Simulation summary

[PBEsol+D3] triclinic ordered KCaAs0.25P0.75 (space group P-1) (remark: doubtful: it includes the strain energy of another functional's geometry): ΔHf = -0.92 eV/atom
[DFT-HSE06] tetragonal Co6SnTeSe (space group I4mm), nonmagnetic calculation: calculated band gap Eg = 0.00 eV
[DFT-PBEsol] cubic ordered Ni2Sn0.5Si0.5O4 (space group F-43m), moments aligned ↑↑↓↓: ⟨dNN⟩ = 1.870 Å
[DFT-HSE06] monoclinic Sr2Bi2O2Se3 (space group C2/m): volume per atom = 24.8 Å³ per atom [measured: Sr2Bi2O2Se3 (P21/c): volume 24.33 Å³/atom (295 K, diffraction)]
[DFT-r2SCAN] rhombohedral MgTi3Ru4 (space group R-3m), biaxially strained by +2% in the (0001) plane: out-of-plane strain normal to (0001) = -1.925 %
[HSE06+D3(BJ)] C18H4Cl4As4S4 (space group P-1), at 2 GPa: volume per atom = 14.0 Å³ per atom
[DFT-r2SCAN] monoclinic ordered Hf0.75Ti0.25RhSi (space group Pm): D(E) averaged from about 0.4 eV below to about 0.4 eV above EF = 0.610 states/eV per atom
[SevenNet-l3i5 (machine-learned potential)] Na2Cd2GeSn (space group P-6m2): volume per atom = 24.3 Å³ per atom
[DFT-r2SCAN] rhombohedral ZnMn2TiO6 (space group R3): maximum local spin moment = 4.144 μ_B
[DFT-HSE06] trigonal Ba2GeTe3 (space group P-3m1), fixed Ba2SnTe3 cell: ⟨dNN⟩ = 3.363 Å, avg. NN distance at the Ge site (6 neighbors) = 3.202 Å
[HSE12s] tetragonal Hf4FeZn3 (space group P4/mmm), nonmagnetic calculation: calculated band gap Eg = 0.00 eV
[DFT (LDA)] tetragonal CuCoC4N4Se4 (space group I-4): net magnetization = 0.29 μ_B/atom
[DFT-HSE06] orthorhombic CsHg2TlTe4 (space group I222): ΔHf = -0.45 eV/atom
[DFT-HSE06] tetragonal LaPt2Zn2 (space group I4/mmm): bulk modulus B0 = 107 GPa
[DFT-PBEsol] orthorhombic NiAg3Cu4 (space group Pmm2): volume per atom = 13.2 Å³ per atom
[rev-vdW-DF2] rhombohedral SnGeO3 (space group R-3): electron effective mass m* = 0.91 m₀
[TM] RbZnCdBO3Cl2 (space group R3), at 0.5 GPa: calculated band gap Eg = 3.04 eV
[DFT-HSE06] trigonal Mo2Ru (space group P-3m1): ΔHf = 0.21 eV/atom
[r²SCANh] monoclinic Y2ZnPtO6 (space group C2/m): calculated smallest direct gap = 3.236 eV
[GAM] rhombohedral ordered Mg0.25Hg0.75S (space group R3m), biaxially strained by +1.5% in the (11-20) plane: strain energy per atom = 2.703 meV atom⁻¹, mean biaxial stress (tension positive) = 1.173 GPa
[DFT-PBEsol] TaMnIr6 (space group P4/mmm), spins up-up-down: ⟨dNN⟩ = 2.689 Å
[LAK] TaF3Cl (space group Pm-3m), on the lattice of VF3Cl: D(E) averaged from about 0.2 eV below to about 0.2 eV above EF = 0.338 states/eV per atom
[DFT-HSE06] triclinic Ag2Mo2O7, biaxially strained by -1% in the (100) plane: calculated band gap Eg = 3.42 eV [measured: unstrained Ag2Mo2O7 (P-1): band gap 2.63 eV (diffuse reflectance)]
[CHGNet 0.3.0 (machine-learned potential)] CaPt2AlSn (space group P4/nmm): volume per atom = 20.7 Å³ per atom